DFT results

We ran SevenNet-0 (machine-learned potential) on Zr2NiS4 (Cm) and found that its volume is 19.6 Å³ per atom.
When Co3P (I-4) (in the unit cell of Mn3P) is calculated with DFT (r2SCAN), the net magnetic moment is 1.20 μB per atom.
When Sn4Hg2S3Te3 (Pm) (at a pressure of 3 GPa) is calculated with hybrid DFT (HSE06), the longest distance from Hg to its first shell of neighbours is 2.477 Å and the change in volume is -6.364 %.
When Zr4FeGa (P4/mcc) is calculated with DFT (r2SCAN), the density of states within about 0.4 eV of the Fermi level is 1.125 states/eV per atom.
When B20-type MnGe (uniaxial strain ∥ [001]: +3%, transverse dimensions constant) is calculated with DFT (r2SCAN), the net magnetic moment is 1.17 μB per atom. Experimentally, unstrained MnGe (B20, P213) has a saturation moment per atom of 0.95 μB (in a saturating field, 5 K, approximate; field-induced technical saturation above about 13 T, helimagnet, magnetization curves).
We ran WC on Sn2Cr3Te8 (C2/m) (remark: doubtful: it includes the strain energy of another functional's geometry) and found that its formation energy is -0.14 eV per atom.
We ran BEEF-vdW on Ni3Te2 (Cmcm) and found that its formation energy is -0.10 eV per atom.
We ran DFT (LDA) on ordered Ta0.5Nb0.5S2 (P-3m1) (-2% isotropic strain within the (0001) plane) and found that its density of states within about 0.4 eV of the Fermi level is 0.657 states/eV per atom.
We ran DFT-PBEsol on MnCu2SeO6 (R3) (in the unit cell of MnCu2TeO6) and found that its largest spin moment on one atom is 2.166 μB.
When CsTlCd2Sb2 (P-3m1) is calculated with DFT-PBEsol, the density is 6.827 g/cm³, the mean distance to the nearest neighbour is 3.142 Å, the lattice constant a is 5.007 Å, the lattice constant c is 9.026 Å and the mean distance from the Cd site to its 3 nearest neighbours is 2.942 Å.
When CaAuZn3 (I4mm) is calculated with hybrid DFT (HSE06), the calculated band gap is 0.00 eV.
We ran PET-OMAD-S (machine-learned potential) on SnSi6C2Ge5 (R3m) and found that its shear modulus (Hill average) is 49.46 GPa, its Young's modulus (Hill average) is 125.3 GPa, its elastic constant C11 is 156.9 GPa, its elastic constant C12 is 55.43 GPa, its elastic constant C13 is 47.18 GPa and its elastic constant C33 is 196.3 GPa.
We ran PET-MAD-S 1.6+D3(BJ) (machine-learned potential) on InAl3P2SbAs (Cm) (-1% biaxial strain in the (100) plane) and found that its volume is 23.7 Å³ per atom.
We ran PET-OMat-S (machine-learned potential) on RuAg2O2F4 (C2/m) (-1% isotropic strain within the (010) plane) (remark: doubtful: it relaxed to a cell whose proportions differ from the given one's by over 8%) and found that its volume is 18.4 Å³ per atom.
When In3Ga4BSb8 (P3m1) is calculated with DFT (r2SCAN), the density is 5.588 g/cm³, the mean distance to the nearest neighbour is 2.639 Å, the lattice constant a is 4.360 Å, the lattice constant c is 29.02 Å and the mean distance from the Sb site to its first shell of neighbours is 2.692 Å.
When TiTaCo3Ag (R3m) (on the lattice of TiTaCo3Cu) is calculated with HISS, the density of states within about 0.2 eV of the Fermi level is 0.536 states/eV per atom.
When SrAgAuSiTe3Se (P1) is calculated with PET-OMat-S (machine-learned potential), the formation energy is -0.54 eV per atom.
When AuCrS2 (P2/c) is calculated with PBEsol+SOC (remark: not the ground state), the largest spin moment on one atom is 2.813 μB and the largest orbital moment on one atom, in size is 0.025 μB.
When TaMnPd6 (P4/mmm) (at a pressure of 5 GPa) is calculated with hybrid DFT (HSE06), the density of states within about 0.2 eV of the Fermi level is 0.198 states/eV per atom, the spin polarisation near the Fermi level is 17.93 % and the largest spin moment on one atom is 4.469 μB.
When brownmillerite Ba2In2O5 (+1% isotropic strain within the (001) plane) is calculated with DFT (r2SCAN), the lattice constant a is 16.88 Å, the lattice constant b is 6.208 Å, the lattice constant c is 5.939 Å, the density is 6.237 g/cm³, the mean distance to the nearest neighbour is 2.225 Å and the shortest distance from O to its first shell of neighbours is 2.056 Å. As measured, Ba2In2O5 (Ima2) has a = 16.754, b = 6.105, c = 5.973 Å (diffraction, on the paper's own axes).
When VB4 (Immm) is calculated with DFT-PBEsol (remark: without LO-TO splitting), the highest zone-center phonon frequency is 887 cm⁻¹.
We ran hybrid DFT (HSE06) on Ti6O (P-31m) and found that its calculated band gap is 0.00 eV.
When Ir2AgCuAl2 (P4mm) (in the unit cell of Ir2NiCuAl2) is calculated with DFT-PBEsol, the mean distance to the nearest neighbour is 2.521 Å and the mean distance from the Ag site to its 14 nearest neighbours is 2.739 Å.
We ran DFT (r2SCAN) on LaSb (P4/mmm) and found that its energy relative to the Pm-3m structure is -14.94 meV/atom.